Simulation summary

[r²SCAN] CrMn3Pd12 [P4/mmm]: shear modulus G = 54.9 GPa, Young's modulus = 148 GPa, Poisson's ratio = 0.35, ρ = 10.4 g/cm3, bulk modulus B = 163 GPa, universal anisotropy index (5G_V/G_R + K_V/K_R − 6) = 1.6
[r²SCAN] Ag2MgSnS4 [P-42m]: shear modulus G = 15.3 GPa, Young's modulus = 42.2 GPa, Poisson's ratio = 0.38, ρ = 4.24 g/cm3, bulk modulus B = 57.2 GPa, universal anisotropy index (5G_V/G_R + K_V/K_R − 6) = 1.1
[r²SCAN] La3Au4Al7 [C2/m]: shear modulus G = 50.8 GPa, Young's modulus = 129 GPa, Poisson's ratio = 0.27, ρ = 7.98 g/cm3, bulk modulus B = 92.2 GPa, universal anisotropy index (5G_V/G_R + K_V/K_R − 6) = 0.21
[r²SCAN+rVV10] BiSb5 [Cc]: shear modulus G = 23.5 GPa, Young's modulus = 58.2 GPa, Poisson's ratio = 0.24, ρ = 7.16 g/cm3, bulk modulus B = 33.3 GPa, universal anisotropy index (5G_V/G_R + K_V/K_R − 6) = 3.0
[r²SCAN] Ag2AlCr2S6 [C2/m]: shear modulus G = 16.0 GPa, Young's modulus = 44.4 GPa, Poisson's ratio = 0.38, ρ = 4.00 g/cm3, bulk modulus B = 62.8 GPa, universal anisotropy index (5G_V/G_R + K_V/K_R − 6) = 39
[r²SCAN] ordered Zn2Ga2.5Al0.5 [P-1]: shear modulus G = 19.9 GPa, Young's modulus = 54.2 GPa, Poisson's ratio = 0.36, ρ = 6.14 g/cm3, bulk modulus B = 61.4 GPa, universal anisotropy index (5G_V/G_R + K_V/K_R − 6) = 3.3
[r²SCAN] rocksalt HgSe [Fm-3m]: shear modulus G = 16.7 GPa, Young's modulus = 46.2 GPa, Poisson's ratio = 0.39, ρ = 9.83 g/cm3, bulk modulus B = 67.1 GPa, universal anisotropy index (5G_V/G_R + K_V/K_R − 6) = 0.35; vs experiment: HgSe (F-43m): shear modulus = 14.8 GPa (isotropic average of measured elastic constants), Poisson's ratio = 0.361 (isotropic average of measured elastic constants), density = 8.25 g/cm³ (300 K); HgSe (zinc blende, F-43m): bulk modulus = 51.6 GPa (high-pressure elastic constant measurement)
[r²SCAN+U+rVV10] Ca2FeO3Br [P4/nmm]: shear modulus G = 37.9 GPa, Young's modulus = 93.0 GPa, Poisson's ratio = 0.23, ρ = 4.07 g/cm3, bulk modulus B = 43.4 GPa, universal anisotropy index (5G_V/G_R + K_V/K_R − 6) = 1.8
[r²SCAN+rVV10] SnAsSe3 [P63mc]: shear modulus G = 17.2 GPa, Young's modulus = 45.3 GPa, Poisson's ratio = 0.31, ρ = 5.84 g/cm3, bulk modulus B = 37.5 GPa, universal anisotropy index (5G_V/G_R + K_V/K_R − 6) = 0.61
[r²SCAN+rVV10] TiNb2S6 [C2/m]: shear modulus G = 33.3 GPa, Young's modulus = 80.8 GPa, Poisson's ratio = 0.21, ρ = 4.06 g/cm3, bulk modulus B = 37.5 GPa, universal anisotropy index (5G_V/G_R + K_V/K_R − 6) = 3.8
[r²SCAN] Y6C2SeS3 [C2/m]: shear modulus G = 69.0 GPa, Young's modulus = 168 GPa, Poisson's ratio = 0.22, ρ = 5.01 g/cm3, bulk modulus B = 99.4 GPa, universal anisotropy index (5G_V/G_R + K_V/K_R − 6) = 0.25
[r²SCAN] LaCu2InO4 [P-3m1]: shear modulus G = 23.8 GPa, Young's modulus = 66.7 GPa, Poisson's ratio = 0.40, ρ = 5.76 g/cm3, bulk modulus B = 111 GPa, universal anisotropy index (5G_V/G_R + K_V/K_R − 6) = 2.9
[r²SCAN+rVV10] CuIn5Te8 [C2]: shear modulus G = 16.3 GPa, Young's modulus = 41.6 GPa, Poisson's ratio = 0.27, ρ = 5.79 g/cm3, bulk modulus B = 30.5 GPa, universal anisotropy index (5G_V/G_R + K_V/K_R − 6) = 0.92
[r²SCAN] Mg2HfAl5 [I4/mmm]: shear modulus G = 47.3 GPa, Young's modulus = 119 GPa, Poisson's ratio = 0.26, ρ = 4.25 g/cm3, bulk modulus B = 83.8 GPa, universal anisotropy index (5G_V/G_R + K_V/K_R − 6) = 0.72
[r²SCAN] Ag2Hg2Te3O12 [P21/c]: shear modulus G = 29.2 GPa, Young's modulus = 77.3 GPa, Poisson's ratio = 0.33, ρ = 7.48 g/cm3, bulk modulus B = 65.3 GPa, universal anisotropy index (5G_V/G_R + K_V/K_R − 6) = 2.5
[r²SCAN] HfGaAl [Imma]: shear modulus G = 96.1 GPa, Young's modulus = 231 GPa, Poisson's ratio = 0.20, ρ = 9.11 g/cm3, bulk modulus B = 128 GPa, universal anisotropy index (5G_V/G_R + K_V/K_R − 6) = 0.03
[r²SCAN] La2Ir4ZnAs3 [P-4m2]: shear modulus G = 62.1 GPa, Young's modulus = 165 GPa, Poisson's ratio = 0.33, ρ = 12 g/cm3, bulk modulus B = 163 GPa, universal anisotropy index (5G_V/G_R + K_V/K_R − 6) = 0.14
[r²SCAN+rVV10] Sn2OF2 [C2/m]: shear modulus G = 15.7 GPa, Young's modulus = 39.1 GPa, Poisson's ratio = 0.25, ρ = 5.37 g/cm3, bulk modulus B = 24.2 GPa, universal anisotropy index (5G_V/G_R + K_V/K_R − 6) = 1.2; vs experiment: density = 5.11 g/cm³ (single crystal, measured density)
[r²SCAN] Y3Mg3PdGe2 [P-62m]: shear modulus G = 52.8 GPa, Young's modulus = 128 GPa, Poisson's ratio = 0.22, ρ = 5.02 g/cm3, bulk modulus B = 75.6 GPa, universal anisotropy index (5G_V/G_R + K_V/K_R − 6) = 0.42
[r²SCAN+rVV10] AsF3 [Pna21]: shear modulus G = 6.9 GPa, Young's modulus = 18.0 GPa, Poisson's ratio = 0.31, ρ = 3.65 g/cm3, bulk modulus B = 15.5 GPa, universal anisotropy index (5G_V/G_R + K_V/K_R − 6) = 1.3
[r²SCAN] Hf5Mn4Zn [P4/mmm]: shear modulus G = 55.5 GPa, Young's modulus = 144 GPa, Poisson's ratio = 0.29, ρ = 11.4 g/cm3, bulk modulus B = 114 GPa, universal anisotropy index (5G_V/G_R + K_V/K_R − 6) = 0.49
[r²SCAN] CaPdZn [Pnma]: shear modulus G = 25.1 GPa, Young's modulus = 67.5 GPa, Poisson's ratio = 0.34, ρ = 5.88 g/cm3, bulk modulus B = 70.9 GPa, universal anisotropy index (5G_V/G_R + K_V/K_R − 6) = 0.65
[r²SCAN] Ti8InSb2 [C2/m]: shear modulus G = 45.7 GPa, Young's modulus = 120 GPa, Poisson's ratio = 0.31, ρ = 6.01 g/cm3, bulk modulus B = 103 GPa, universal anisotropy index (5G_V/G_R + K_V/K_R − 6) = 2.7
[r²SCAN+rVV10] Se2S [P21]: shear modulus G = 9.6 GPa, Young's modulus = 24.2 GPa, Poisson's ratio = 0.26, ρ = 3.93 g/cm3, bulk modulus B = 12.9 GPa, universal anisotropy index (5G_V/G_R + K_V/K_R − 6) = 3.2